First-principles data

Crystal, measured, Theory, V/N [Å^3/atom]
hashemite (BaCrO4), volume = 15.38 Å³/atom (diffraction), r2SCAN, 15
CsCl-type IrZr, volume = 18.26 Å³/atom (diffraction), r2SCAN, 18